Calculated properties

zinc dichloride (ZnCl2) (space group #166) / RPBE+D3(BJ) / theoretical smallest direct gap: 4.451 eV
TiO2-II (space group Pbcn) / PBE / theoretical smallest direct gap: 2.735 eV; vs observed: TiO2 (anatase, I41/amd): smallest direct gap 3.98 eV (experiment quoted from earlier work)
zinc-blende SiGe, (110)-oriented surface, 4.0 Å slab, dangling bonds saturated with H / PBE / theoretical smallest direct gap: 2.153 eV
orthorhombic vanadia (space group #59), (010)-oriented surface, film 5.8 angstroms in thickness / PBEsol / theoretical smallest direct gap: 1.921 eV; vs observed: bulk V2O5 (Pmmn): smallest direct gap 2.3 eV (powder, diffuse reflectance)
Y2GeI2 (space group #166), isolated sheet, 1-layer-thick film / LDA (remark: doubtful: the gap is so narrow that the bands may be crossed or inverted) / theoretical smallest direct gap: 0.433 eV
zinc-blende gallium(III) nitride, (110)-oriented surface, film 9.7 angstroms in thickness / HSE06 / theoretical smallest direct gap: 2.689 eV; vs observed: bulk GaN (zincblende, F-43m): band gap 3.27 eV (direct)
Cd2STe (space group #156), (11-20)-oriented surface, film 8.6 angstroms in thickness / LDA / theoretical smallest direct gap: 1.499 eV
Ge4SSeTe2 (space group #6) / HSE06@PBE / theoretical smallest direct gap: 0.332 eV
zirconium oxide (ZrO2) (space group #137), (100)-oriented surface, film 7.2 angstroms in thickness / PBE / theoretical smallest direct gap: 3.432 eV; vs observed: ZrO2 (tetragonal, P42/nmc): smallest direct gap 5.87 eV (film, nanostructure, 5 nm layers in Al2O3 nanolaminate, Al2O3 absorption subtracted, optical transmission and reflection)
SiGe2N4 (space group #11), (010)-oriented surface, film 7.6 angstroms in thickness / PBEsol / theoretical smallest direct gap: 1.015 eV
yttrium orthoniobate (YNbO4) (space group #13), (001)-oriented surface, film 10.5 angstroms in thickness / PBEsol / theoretical smallest direct gap: 3.583 eV; vs observed: bulk YNbO4 (C2/c): optical gap 4.3 eV (luminescence excitation spectrum)
SnGeSTe (space group #160) / r²SCAN / theoretical smallest direct gap: 0.213 eV
BiAsSe2Te (space group #160), isolated sheet, 2-layer-thick film / r2SCAN+D3(BJ) / theoretical smallest direct gap: 0.777 eV
Sr3As4 (space group #43), (010)-oriented surface, film 4.4 angstroms in thickness / HSE06@PBE / theoretical smallest direct gap: 1.761 eV
hafnium orthosilicate (HfSiO4) (space group #65), (010)-oriented surface, film 16.3 angstroms in thickness / HSE06@PBE / theoretical smallest direct gap: 3.345 eV
1T-hafnium disulphide (space group #164), isolated sheet, 5-layer-thick film / HSE06@PBE / theoretical smallest direct gap: 2.846 eV
rutile hafnium dioxide (space group #136), (001)-oriented surface, film 4.9 angstroms in thickness / r²SCAN / theoretical smallest direct gap: 3.068 eV; vs observed: bulk HfO2 (monoclinic, P21/c): smallest direct gap 5.61 eV (powder, 300 K, diffuse reflectance)
ZrHfO4 (space group Pmmn), (010) surface, 7.1 Å film / HSE06@PBE / theoretical smallest direct gap: 5.519 eV
stishovite (silicon dioxide) / PBE+D3 / theoretical smallest direct gap: 4.923 eV; vs observed: optical gap 8.75 eV (single crystal, 290 K, optical absorption threshold)
Al2CO (space group R3m) / HSEsol / theoretical smallest direct gap: 0.237 eV
SnZrS4 (space group #74), (110)-oriented surface, film 7.7 angstroms in thickness / HSE06@PBE / theoretical smallest direct gap: 1.879 eV
NaBiSe2 (space group Fd-3m) / LDA / theoretical smallest direct gap: 1.476 eV
In2PSb (space group R3m), (11-20) surface, 6.6 Å film / PW91 / theoretical smallest direct gap: 0.699 eV
boron nitride (BN) (space group #187), isolated sheet, 4-layer-thick film / HSE06 / theoretical smallest direct gap: 5.842 eV; vs observed: BN (hexagonal (h-BN), P63/mmc): smallest direct gap 6.4 eV (film, 300 K, photocurrent spectroscopy)